According to WC, C4Ta3Ti (#156) (remark: doubtful: it includes the strain energy of another functional's geometry) has an enthalpy of formation of -0.10 eV atom⁻¹.
In the lab, MnSb (P63/mmc) shows an ordered moment of 3.3 μB (powder, for Mn, 293 K, form factor extrapolated to H = 0, neutron diffraction). According to MS2, NiAs-type MnSb (#194) (spins alternating (0001) planes) has a density of states within about 0.4 eV of the Fermi energy of 0.737 states/eV per atom and a maximum atom-resolved spin moment of 3.329 μB.
At the Tersoff (force field) level, ordered Ge0.25Si0.75 (#5) (-3% biaxial strain in the (001) plane) shows a strain energy per atom of 19.74 meV/atom and an average in-plane normal stress (+ tensile, − compressive) of -4.962 GPa.
At the MACE-MPA-0 (machine-learned potential) level, MgZnO2 (Cm) (Cm order with 44% unlike pairs) shows a V/N of 12.3 Å^3/atom.
At the r2SCAN+D3(BJ) level, Cd2MgS4Zn (#156) (-3.6% uniaxial strain along [11-20]) shows a calculated direct band gap of 2.027 eV.
At the HSE06@PBE level, cubic spinel CdIn2O4 (-2% biaxial strain in the (110) plane) shows a calculated band-gap energy of 2.32 eV.
At the DFT-LDA level, N2SnZn (#216) (remark: doubtful: it includes the strain energy of another functional's geometry) shows an enthalpy of formation of -0.09 eV atom⁻¹.
At the WC level, HfPtSi4 (#38) (at 4 GPa) shows a calculated band-gap energy of 0.00 eV.
Measurements on AlLaO3 (Pm-3m) find a volume of 11.08 Å³/atom (diffraction). According to MS2, cubic AlLaO3 (#221) has a V/N of 10.7 Å^3/atom.
According to DFT (r2SCAN), C3NbTaV (#156) has a Fermi-level density of states of 0.388 states/eV per atom.
According to hybrid DFT (HSE06), wurtzite Si0.5Ge0.5 (#186) (at 2 GPa) has a calculated direct band gap of 1.205 eV.
At the PET-OMat-S (machine-learned potential) level, Cu3Sn (#194) (-1% biaxial strain in the (0001) plane) shows a strain energy per atom of 1.389 meV/atom and an average in-plane normal stress (+ tensile, − compressive) of -1.544 GPa.